- Mg1 Pb4 Se5 (C2/m): mBJ calculated electronic band gap 1.21 eV
- As1 Ga3 N2 (Cmc21): r²SCAN+rVV10 calculated electronic band gap 1.81 eV
- Ba1 O8 P2 Ti1 (P-3m1): rSCAN calculated electronic band gap 3.05 eV; vs lab value: Ba1 O8 P2 Ti1 (phase not stated): band gap 3.8 eV (298 K)
- Ag1 Bi2 Pt1 (P-3m1): HSEsol calculated electronic band gap 0.00 eV
- 3R-molybdenum(IV) selenide, -2.4% [0001] uniaxial strain: PBEsol+DMFT calculated electronic band gap 0.76 eV; vs lab value: MoSe2 (R3m): optical gap 1.54 eV (nanostructure, 1 layer, photoluminescence)
- H2SeCl (P1), at 2 GPa: r²SCAN0 calculated electronic band gap 4.45 eV
- KLaSnF6 (P3): HSE calculated electronic band gap 5.37 eV
- Al1 Ba3 Pd3 Si2 Zn3 (Cm): HSE calculated electronic band gap 0.00 eV
- PtN2 (platinum dinitride) (Pa-3), -1.5% [001] uniaxial strain: HSE calculated electronic band gap 2.50 eV
- ScInAlN3 (P3m1), -1.5% uniaxial strain along [1-100]: TASK calculated electronic band gap 2.47 eV
- YSi2 (P6/mmm), +3.6% uniaxial strain along [1-100], other dimensions held: HISS calculated electronic band gap 0.00 eV; vs lab value: unstrained YSi2 (phase not stated): band gap 0 eV (metallic, no gap)
- Li1 Na1 O4 Si1 Sr1 (I-4), (001) biaxial strain, ε∥ = -3%, ε⊥ = 0: HSE calculated electronic band gap 6.88 eV
- Be2ZnSSe2 (Cmc21): GGA-PBEsol calculated electronic band gap 3.07 eV
- C1 N1 Ru1 W1 (I41md): HSE calculated electronic band gap 0.00 eV
- ScTaO4 (scandium orthotantalate) (I41md), fixed IrTaO4 cell: GW (G0W0@HSE06) calculated electronic band gap 5.46 eV
- ordered Ag2Si0.5Ge0.5SeS2 (Cm): vdW-DF3-opt1 calculated electronic band gap 0.00 eV